Computed values

MACE-MPA-0+D3(BJ) (machine-learned potential) gives Cl6 Cs2 Np1 in Fm-3m a compression modulus of 10 GPa.
DFT-PBEsol gives Nb1 O6 Sr2 Ti1 in Fm-3m a compression modulus of 185 GPa.
DFT (r2SCAN) predicts that Mn1 Ni3 S4 in P-43m has a compression modulus of 75 GPa.
LAK gives Fr2TeCl6 in Fm-3m (+2.4% biaxial strain in the (110) plane) (remark: doubtful) a conduction-band effective mass of 0.68 m0.
PET-OMat-S (machine-learned potential) predicts that Co1 Rh1 in P-3m1 has an atomic volume of 12.7 Å^3/atom.
WC gives As1 Bi1 K4 Na2 in P-6m2 an E_form of -0.45 eV per atom.
hybrid DFT (HSE06) predicts that tetragonal InTe ((100) biaxial strain, ε = -0.8%) has a computed direct band gap of 0.298 eV, an elastic strain energy of 0.700 meV atom⁻¹ and a half-trace of the in-plane stress tensor (compression negative) of -0.416 GPa. Experimentally, unstrained InTe (I4/mcm) has a band gap of 0.22 eV (polycrystal, optical absorption).
MACE-MPA-0 (machine-learned potential) predicts that CsScS2 in P63/mmc has an atomic volume of 26.2 Å^3/atom.
PET-OMAD-S (machine-learned potential) gives Y4SiGeTe2 in P2/m an atomic volume of 26.5 Å^3/atom.
DFT-PBEsol predicts that Au2ZnSiS4 in I-4 has a lowest optical phonon frequency at Γ (imaginary shown as negative) of -25.73 cm^-1.
Stillinger-Weber (force field) gives Hg5 Se3 Te4 Zn2 in R3m a lowest optical phonon frequency at Γ (imaginary shown as negative) of 18.46 cm^-1.
MACE-MPA-0 (machine-learned potential) predicts that Mo1 Nb2 O6 Ti1 in R3 (remark: doubtful: it relaxed to a cell whose proportions differ from the given one's by over 8%) has a GH of 28.51 GPa, a Young's modulus (Voigt–Reuss–Hill average) of 81.55 GPa, a C11 of 266.1 GPa, a C12 of 200.8 GPa, a C13 of 168.8 GPa and a C33 of 195.9 GPa.
SOGGA gives Al1 Au1 Pd2 in P4/mmm a lowest optical phonon frequency at Γ (imaginary shown as negative) of 96.79 cm^-1.
DFT (r2SCAN) gives ordered Hf0.75Zr0.25O2 in Amm2 ((001) biaxial strain, ε = +3%) (remark: without LO-TO splitting) a maximum zone-center phonon frequency (no LO-TO splitting) of 647 cm^-1.
DFT-PBEsol gives Au1 Ba4 Bi2 Cu1 in P4/mmm a GH of 16.03 GPa, a Young's modulus (Voigt–Reuss–Hill average) of 41.37 GPa, a C11 of 53.17 GPa, a C12 of 25.90 GPa, a C13 of 19.60 GPa and a C33 of 59.17 GPa.
DFT-PBEsol gives I4 Rb2 S1 in I4/mmm a C33 of 14.81 GPa, a C44 of 5.53 GPa, a polycrystalline Poisson's ratio ν (Hill average) of 0.257, an isotropic aggregate VP of 2.048 km/s, an isotropic aggregate VS of 1.171 km/s and a θD^el of 109.6 K.
MVS gives Au1 Cs5 O2 Se1 in P4/mmm a conduction-band effective mass of 1.03 m0.
DFT (r2SCAN) predicts that Nb1 Ni1 in Pm-3m has a computed VBM–CBM gap of 0.00 eV.
DFT-PBEsol gives Fe1 Ni1 Pt2 in P4/mmm a magnetic moment per atom of 1.00 μB per atom.
DFT-PBEsol predicts that Ca2FeTaO6 in P4/mmm has a magnetic moment per atom of 0.25 μB per atom.
BLYP predicts that Pt1 Rh1 Ta1 Zn1 in I-4m2 has a computed VBM–CBM gap of 0.00 eV.
DFT-PBEsol gives As3 P2 Sb1 Sc3 Ti3 in Cm an atomic volume of 18.3 Å^3/atom.
DFT (r2SCAN) predicts that Al1 Nb1 O6 Sr2 in P4/mmm (remark: doubtful) has a hole effective mass mh* harmonically averaged over directions of 1.374 m0.
r2SCAN-L gives Cd4SeSPo2 in Fmm2 (remark: doubtful: the gap is so narrow that the bands may be crossed or inverted) a computed VBM–CBM gap of 0.07 eV.
DFT (r2SCAN) gives SrRhNiBiSb in P4/nmm a computed VBM–CBM gap of 0.00 eV.
DFT (r2SCAN) predicts that Bi1 Pd2 Te3 in P-3m1 has a C33 of 63.61 GPa, a C44 of 29.45 GPa, a polycrystalline Poisson's ratio ν (Hill average) of 0.332, an isotropic aggregate VP of 3.072 km/s, an isotropic aggregate VS of 1.540 km/s and a θD^el of 174.2 K.
DFT-PBEsol predicts that In2 Mg2 Pd1 Pt1 Zr2 in P-4m2 has an E_form of -0.51 eV per atom.
DFT (r2SCAN) predicts that Hf7 Si1 in I4/mmm has an atomic volume of 20.9 Å^3/atom.
TM gives BaPd2Si in P63/mmc (remark: doubtful: it includes the strain energy of another functional's geometry) an E_form of -0.63 eV per atom.
DFT-PBEsol gives FeCo2 in Cmmm (remark: not the ground state) a DOS near EF (about ±0.4 eV) of 1.660 states/eV per atom, a spin polarization around the Fermi energy of 2.16 %, a largest local magnetic moment (spin contribution) of 1.939 μB, a magnetocrystalline anisotropy energy E_MCA (positive favors an easy axis) of -0.026 meV atom⁻¹, a uniaxial magnetocrystalline anisotropy constant Ku (positive for easy axis) of -0.407 MJ/m³ and an orbital magnetic moment μL of the most magnetic species of 0.058 μB.
DFT-PBEsol gives Cu1 Ni2 Ru3 in P4mm ((001) plane strained biaxially by -2.25%, remaining dimensions unchanged) a computed VBM–CBM gap of 0.00 eV.
PET-OMAD-S (machine-learned potential) predicts that Bi1 Cs1 In1 K1 in R3m has a GH of 4.30 GPa, a Young's modulus (Voigt–Reuss–Hill average) of 11.07 GPa, a C11 of 12.45 GPa, a C12 of 7.65 GPa, a C13 of 6.83 GPa and a C33 of 11.19 GPa.